First-principles data

Crystal  Symmetry  Case  Theory  Result  lab value
intermetallic Ni$_3$Ag$_3$Sn$_2$  Pm  -  DFT (PBE)  D$_{calc}$ 9.491 g/cm³; mean nearest-neighbour distance 2.640 angstrom; unit-cell parameter a 5.563 angstrom; cell parameter along the b axis 4.349 angstrom; lattice parameter c 5.593 angstrom; cell angle beta (conventional cell) 107.6 °  -
TaNbCN  Pmn2$_1$  -  DFT (PBE)  D$_{calc}$ 11.07 g/cm³; mean nearest-neighbour distance 2.231 angstrom  -
ZrSi$_5$C$_4$Ge$_2$  Pmm2  -  DFT (PBE)  D$_{calc}$ 4.029 g/cm³; mean nearest-neighbour distance 2.061 angstrom; unit-cell parameter a 3.390 angstrom; cell parameter along the b axis 3.400 angstrom; lattice parameter c 15.20 angstrom; average nearest-neighbor distance at the 4-coordinate Zr site 2.187 angstrom  -
manganese zirconium titanium oxide (Mn$_2$ZrTiO$_6$)  R3  -  DFT-LDA  D$_{calc}$ 5.372 g/cm³; mean nearest-neighbour distance 1.968 angstrom; unit-cell parameter a 5.133 angstrom; lattice parameter c 14.02 angstrom; average nearest-neighbor distance at the 6-coordinate Zr site 2.100 angstrom  -
AlH3  R-3c  -  DFT (PBE)  D$_{calc}$ 1.457 g/cm³; mean nearest-neighbour distance 1.723 angstrom; unit-cell parameter a 4.475 angstrom; lattice parameter c 11.83 angstrom; average nearest-neighbor distance at the 6-coordinate Al site 1.723 angstrom  density = 1.48 g/cm³, a = 4.449, c = 11.804 Å (α)
TeSe$_5$  P1  -  PBE+D3(BJ)  D$_{calc}$ 5.672 g/cm³; mean nearest-neighbour distance 2.489 angstrom  -
LiAgH2  R-3m  -  DFT (PBEsol)  D$_{calc}$ 4.792 g/cm³; mean nearest-neighbour distance 1.750 angstrom; unit-cell parameter a 3.054 angstrom; lattice parameter c 15.03 angstrom; average nearest-neighbor distance at the 4-coordinate H site 1.880 angstrom  -
IrCoAl2  P4/mmm  -  DFT (PBE)  D$_{calc}$ 9.965 g/cm³; mean nearest-neighbour distance 2.522 angstrom; unit-cell parameter a 2.950 angstrom; lattice parameter c 5.841 angstrom; average nearest-neighbor distance at the 14-coordinate Ir site 2.744 angstrom  -
LiAg$_2$PS$_4$  I$\bar{4}$2m  -  DFT (PBEsol)  D$_{calc}$ 3.847 g/cm³; mean nearest-neighbour distance 2.227 angstrom; unit-cell parameter a 5.596 angstrom; lattice parameter c 10.53 angstrom; average nearest-neighbor distance at the 8-coordinate Li site 3.183 angstrom  -
ordered Ta$_{0.375}$Nb$_{0.625}$P  P3m1  -  r2SCAN meta-GGA  D$_{calc}$ 8.181 g/cm³; mean nearest-neighbour distance 2.538 angstrom; unit-cell parameter a 3.329 angstrom; lattice parameter c 26.54 angstrom; average nearest-neighbor distance at the 6-coordinate P site 2.539 angstrom  -
scandium barium tantalum oxide (ScBa$_2$TaO$_6$)  Pmm2  -  DFT (PBEsol)  D$_{calc}$ 7.167 g/cm³; mean nearest-neighbour distance 2.155 angstrom; unit-cell parameter a 4.084 angstrom; cell parameter along the b axis 8.274 angstrom; lattice parameter c 4.090 angstrom; average nearest-neighbor distance at the 6-coordinate Ba site 2.816 angstrom  -
calcium magnesium tantalum nitride (CaMgTa$_2$N$_4$)  I$\bar{4}$m2  -  DFT (PBE)  D$_{calc}$ 8.960 g/cm³; mean nearest-neighbour distance 2.204 angstrom; unit-cell parameter a 4.440 angstrom; lattice parameter c 9.069 angstrom; average nearest-neighbor distance at the 6-coordinate Ca site 2.266 angstrom  -
lead tin telluride (PbSnTe$_2$)  R$\bar{3}$m  -  DFT (PBE)  D$_{calc}$ 7.059 g/cm³; mean nearest-neighbour distance 3.228 angstrom; unit-cell parameter a 4.587 angstrom; lattice parameter c 22.50 angstrom; average nearest-neighbor distance at the 6-coordinate Te site 3.245 angstrom  -
wurtzite LiI  -  -  DFT (PBEsol)  D$_{calc}$ 3.495 g/cm³; mean nearest-neighbour distance 2.743 angstrom; unit-cell parameter a 4.496 angstrom; lattice parameter c 7.266 angstrom; average nearest-neighbor distance at the 4-coordinate Li site 2.744 angstrom  LiI (Fm-3m): density = 4.06 g/cm³ (298 K); LiI (P63mc): a = 4.514, c = 7.311 Å (film, X-ray diffraction)
tantalum selenide (TaSe$_2$)  P6$_3$/mmc  -  PBE+D3(BJ)  D$_{calc}$ 8.758 g/cm³; mean nearest-neighbour distance 2.595 angstrom; unit-cell parameter a 3.422 angstrom; lattice parameter c 12.67 angstrom; average nearest-neighbor distance at the 3-coordinate Se site 2.595 angstrom  density = 8.66 g/cm³ (2H), a = 3.43, c = 12.71 Å (powder X-ray diffraction)
fluorite MgF2  Fm-3m  -1% uniaxial strain along [110]  DFT (PBE)  D$_{calc}$ 3.344 g/cm³; mean nearest-neighbour distance 2.144 angstrom; shortest F nearest-neighbour distance 2.144 angstrom; distance from F to its farthest first-shell neighbor 2.171 angstrom; strain averaged over the two transverse directions 0.465 %  unstrained MgF2 (P42/mnm): density = 3.18 g/cm³ (Irtran 1)